Calculated properties

We ran SevenNet-0 (machine-learned potential) on BaSr2MgO (P4/mmm) (remark: doubtful: the cell and its end members may not have kept one structure) and found that its mixing enthalpy with respect to Pm-3m Ba3MgO and Pm-3m Sr3MgO is 0.332 meV atom⁻¹. When Cu3GaO6Sc2 (C2/m) is calculated with MS-B86bl, the calculated electronic band gap is 2.0 eV. When Mo2RuCu (Cmmm) (on the lattice of Ta2RuCu) is calculated with LDA (VWN)+SOC, the average DOS within approximately ±0.2 eV of the Fermi level is 0.934 states/eV per atom and the mean Fermi speed is 3.472 10⁵ m/s. When Au2CuAl (P4/mmm) is calculated with PET-OMAD-S (machine-learned potential), the G_VRH is 27.68 GPa, the VRH-averaged elastic modulus E is 77.94 GPa, the elastic stiffness c11 is 197.4 GPa, the elastic stiffness c12 is 91.49 GPa, the elastic stiffness c13 is 136.0 GPa and the elastic stiffness c33 is 148.2 GPa. We ran DFT (PBEsol) on F6MnZr (R-3) and found that its lowest optical phonon frequency at Γ (imaginary shown as negative) is 19.66 cm^-1. When cubic double perovskite MnO6Sr2W (Fm-3m) is calculated with PBEsol+U, the total magnetic moment per atom is 0.5 μ_B/atom. When AgBa2LuO4 (P4/mmm) is calculated with MACE-MPA-0+D3(BJ) (machine-learned potential), the elastic stiffness c11 is 168.1 GPa, the elastic stiffness c12 is 36.87 GPa, the elastic stiffness c13 is 35.16 GPa, the elastic stiffness c33 is 192.8 GPa and the elastic stiffness c44 is -1.47 GPa. When Cu7AgO4 (C2/m) is calculated with HSE06 hybrid DFT, the atomic volume is 15 Å^3/atom. We ran DFT (PBEsol) on AgCsMgS2 (Cmme) (remark: doubtful) and found that its hole conductivity effective mass (directional harmonic mean) is 0.571 m₀. When BFe (Cmcm) is calculated with DFT (PBEsol), the atomic volume is 8 Å^3/atom. When BFe (Pnma) is measured, the volume is 8.23 Å³/atom (300 K, diffraction). When BaBiCdF (P4/nmm) is calculated with PET-MAD-S 1.6 (machine-learned potential), the enthalpy of formation is -2.0 eV/atom. When CuYSn (P63mc) is calculated with DFT-LDA (remark: without LO-TO splitting), the highest-frequency Γ mode without LO–TO splitting is 202 cm^-1. When Pt3Ta2 (Fmmm) is calculated with vdW-DF2, the average DOS within approximately ±0.4 eV of the Fermi level is 0.724 states/eV per atom. We ran r2SCAN meta-GGA on Cu2NiO4Si (P2/m) (+0.8% axial strain in the [001] direction) and found that its atomic volume is 10 Å^3/atom. When Mg2HfO4 (Fd-3m) (at 16 GPa) is calculated with HSE06+BSE, the refractive index at λ = 589 nm from the Bethe–Salpeter equation is 1.933. We ran MACE-MPA-0+D3(BJ) (machine-learned potential) on Ca6S5 (C2/m) and found that its bulk modulus B_0 is 50 GPa. We ran MACE-MPA-0 (machine-learned potential) on RbScSnBr6 (P312) and found that its lowest optical phonon frequency at Γ (imaginary shown as negative) is 17.35 cm^-1. We ran DFT (PBEsol) on Al5IrLa (P4/mmm) and found that its average DOS within approximately ±0.2 eV of the Fermi level is 0.265 states/eV per atom, its G_VRH is 67.92 GPa, its VRH-averaged elastic modulus E is 165.5 GPa, its elastic stiffness c11 is 201.8 GPa, its elastic stiffness c12 is 40.96 GPa and its elastic stiffness c13 is 49.37 GPa. When InBN2 (I-42d) is calculated with MS1, the atomic volume is 10 Å^3/atom. When BiPSTe2 (P2/m) is calculated with HSE06+D3(BJ), the calculated minimum direct energy gap is 0.235 eV. When MgSnZn2Te4 (I-4) is calculated with DFT (PBEsol), the hole conductivity effective mass (directional harmonic mean) is 0.583 m₀, the elastic stiffness c11 is 51.34 GPa, the elastic stiffness c12 is 35.49 GPa, the elastic stiffness c13 is 34.31 GPa and the elastic stiffness c33 is 40.49 GPa. When Ge2H3KO5 (P1) is calculated with r2SCAN+D3(BJ), the ε_∞ (isotropic average) is 2.677 and the directionally averaged long-wavelength refractive index is 1.636. When AlCaGa2 (Cmcm) is calculated with SevenNet-0 (machine-learned potential), the enthalpy of formation is -0.4 eV/atom. We ran optB88-vdW on AlLiSe4Zn2 (I-4) and found that its enthalpy of formation is -1.0 eV/atom.